First-principles data

RhFeGe (P-62m, #189); GGA-PBEsol; calculated electronic band gap 0.00 eV
open-framework Si (Si24) (Cmcm); GFN1-xTB (tight binding); mean atomic volume 23.7 A^3/atom [expt.: Si (Fd-3m): volume 20.02 Å³/atom (300 K, diffraction)]
AgEu<sub>2</sub>Ge<sub>3</sub> (Fddd, #70); PBE+U; highest spin moment of any atom 6.750 μ_B
ordered Cd<sub>0.5</sub>Mg<sub>0.5</sub>S<sub>0.5</sub>Se<sub>0.5</sub> (P3m1, #156); MACE-MPA-0 (machine-learned potential); heat of formation -0.97 eV per atom
PtIrSi<sub>2</sub> (Pmm2, #25); GGA-PBE; wavenumber of the lowest-lying optical phonon at the Brillouin zone centre (negative if imaginary) 95.03 1/cm
MnTe (P63/mmc), +1.5% biaxial strain in the (11-20) plane; DFT-LDA; Fermi-surface average of v<sub>F</sub> 3.165 10⁵ m/s; highest spin moment of any atom 4.232 μ_B; total energy per atom referenced to zero strain 2.514 meV atom⁻¹; ⟨σ<sub>∥</sub>⟩ (tension positive) 1.397 GPa [expt.: MnTe (P63/mmc): ordered moment 4.62 μB (for Mn, at 2 K, by neutron diffraction, on a single crystal)]
Ni3CuAl4 (R-3m); SevenNet-l3i5 (machine-learned potential); mean atomic volume 12.3 A^3/atom
AlGaInP<sub>3</sub> (Cm, #8); r²SCAN; heat of formation -0.53 eV per atom
InGa<sub>2</sub>AsBi<sub>2</sub> (Cm, #8); GGA-PBE; density of states within about 0.2 eV of the Fermi energy 0.099 states/eV per atom
Co6PtNi (P-6m2), +2% uniaxial strain along [11-20], other dimensions held; BLYP; density of states within about 0.2 eV of the Fermi energy 0.697 states/eV per atom; spin polarisation near the Fermi level -53.05 %; highest spin moment of any atom 1.678 μ_B
NaPS<sub>3</sub> (C2/m, #12); GGA-PBE; ρ<sub>calc</sub> 1.980 g/cm^3; mean nearest-neighbor separation 2.210 Å; lattice parameter along the a axis 11.49 Å; b-axis lattice constant 8.048 Å; lattice parameter c 6.688 Å; conventional unit-cell parameter β 125.5 degrees
InScYN<sub>3</sub> (P3m1, #156); GGA-PBE (remark: without LO-TO splitting); highest optical phonon frequency at Γ 573 1/cm